With HISS, we obtain for a (11-20)-cut slab of AgCu2 (~8 Å slab cut parallel to {211} of the cubic parent structure, with Al occupying the outermost Ag sites) a computed band-gap energy of 0.00 eV.
Calculations on a Sn atom occupying a Zn lattice site (site 1 of 3) in Ca2Zn4InGa3 (space group C222, no. 21) (site fraction 1/12) with optB88-vdW yield a D(E) averaged from about 0.4 eV below to about 0.4 eV above EF of 0.308 states/eV per atom.
With optB86b-vdW, we obtain for a Bi atom occupying a Hf lattice site in tetragonal HfO2 (site fraction 1/16) a computed width of the largest electronic gap close to EF of 3.226 eV and a computed HOMO-LUMO gap of 0.157 eV. When undoped HfO2 (P21/c) is measured, the band gap is 5.9 eV.
Calculations on a Cl atom occupying a N lattice site (site 2 of 2) in Nb8CN3 (space group P-3m1, no. 164) (site fraction 1/12) with HSE yield a D(E) averaged from about 0.4 eV below to about 0.4 eV above EF of 0.356 states/eV per atom.
Calculations on InSiS3 (space group P-31m, no. 162) with PET-OMAD-S+D3(BJ) (machine-learned potential) yield a Hill shear modulus of 22.92 GPa, an isotropic Young's modulus in the Voigt–Reuss–Hill (VRH) scheme of 58.08 GPa, a single-crystal elastic constant C11 of 127.6 GPa, a single-crystal elastic constant C12 of 37.82 GPa, a single-crystal elastic constant C13 of 14.73 GPa and a single-crystal elastic constant C33 of 43.68 GPa.
Calculations on CaNiGa2 (001) (space group Cmcm, no. 63) (film thickness 17.2 Å) with GGA-PBEsol yield a D(E) averaged from about 0.2 eV below to about 0.2 eV above EF of 0.511 states/eV per atom.
With r²SCAN, we obtain for a Bi atom occupying a Pt lattice site in L12 Pt3In (doped with 4.17% bismuth) an a of 4.042 Å, a ⟨dNN⟩ (dopant site, 12-fold coordination) of 2.917 Å and a relative change in volume per atom of 2.110 %.
Calculations on RbInPo (001) (space group Cmcm, no. 63) (film thickness 8.3 Å) with DFT-LDA yield an EA of 2.92 eV.
With GGA-PBEsol, we obtain for URe3O12 (space group Im-3m, no. 229) an atomic volume of 14.3 A^3/atom.
Calculations on Mg2MnCdS2Te2 (space group Cm) with TASK yield a largest single-site spin moment (m_max) of 4.556 μ_B.
With TASK, we obtain for Sn2PbGeSeTe3 (space group Pm, no. 6) (remark: doubtful) a reciprocal of the direction-averaged inverse hole effective mass of 0.109 m_e.
Calculations on V substituting for Al in Co2FeAl (space group Fm-3m) (25% V) with GGA-PBEsol yield an a of 5.633 Å, a ⟨dNN⟩ (dopant site, 8-fold coordination) of 2.426 Å and a relative change in volume per atom of 0.326 %.
Calculations on a Na atom occupying a Pb lattice site (site 2 of 7) in Pb7S3Se3Te (space group Cm, no. 8) (site fraction 1/21) with r²SCAN yield a ΔE_sub of -0.62 eV.
Calculations on a Mn atom occupying a Mg lattice site in MgScZr2C (space group P4/mmm, no. 123) (site fraction 1/8) with DFT-LDA yield a D(E) averaged from about 0.4 eV below to about 0.4 eV above EF of 0.807 states/eV per atom, a spin polarization around the Fermi energy of -3.99 %, a total spin magnetic moment of the cell of 3.645 μ_B and a largest single-site spin moment (m_max) of 3.871 μ_B.
Calculations on Sr2HgPBi (space group P2_1/m, no. 11) with AM05 yield a computed width of the largest electronic gap close to EF of 0.221 eV and a computed HOMO-LUMO gap of 0.221 eV.
Calculations on Sr2PdAuIn4 (010) (space group Amm2, no. 38) (film thickness 4.6 Å) with rev-vdW-DF2 yield a D(E) averaged from about 0.2 eV below to about 0.2 eV above EF of 0.765 states/eV per atom.